Crystal	Symmetry	System	Functional	Result	measured
TiInSn	P2₁/m	-	AM05	density of states within about 0.4 eV of the Fermi energy 0.611 states/eV per atom	-
V₃Cr₂	I4/mmm	W_Cr defect, 1 out of 10	DFT (LDA)	density of states within about 0.4 eV of the Fermi energy 1.181 states/eV per atom	-
ordered Sr₀.₇₅Ca₀.₂₅Zn	P4/mmm	W_Ca defect, 1 out of 4	r2SCAN+SOC	density of states within about 0.4 eV of the Fermi energy 0.679 states/eV per atom	-
VRu3Si2	P4/mmm	neutral Ru vacancy (14-fold site), 24-atom cell	r2SCAN+rVV10	density of states within about 0.4 eV of the Fermi energy 0.416 states/eV per atom; spin polarisation near the Fermi level 29.49 %; net spin magnetization integrated over the cell 3.376 Bohr magnetons; largest atomic spin magnetic moment 0.913 Bohr magnetons	-
Co	Fm3̄m	-	DFT-HSE06	density of states within about 0.4 eV of the Fermi energy 0.439 states/eV per atom; spin polarisation near the Fermi level -64.15 %; largest atomic spin magnetic moment 1.989 Bohr magnetons	Co (cubic close-packed (fcc), nanocrystalline, Fm-3m): ordered moment 1.8 μB (film, 21.6 nm, for Co, 300 K, SQUID magnetometry)
Mg₄Ta₃MnN₈	R3̄m	V_Mg× defect (site 2 of 2), supercell of 32 atoms	DFT-PBEsol	density of states within about 0.4 eV of the Fermi energy 0.294 states/eV per atom; spin polarisation near the Fermi level -38.20 %; net spin magnetization integrated over the cell 3.194 Bohr magnetons; largest atomic spin magnetic moment 1.647 Bohr magnetons	-
SrRhGe₃	I4mm	V_Ge× defect (4-fold site), supercell of 25 atoms	DFT-PBEsol	density of states within about 0.4 eV of the Fermi energy 0.430 states/eV per atom	-
Ag3Al5	P4mm	neutral Al-on-Ag antisite (site 2 of 3), 32-atom cell	HISS	density of states within about 0.4 eV of the Fermi energy 0.271 states/eV per atom	-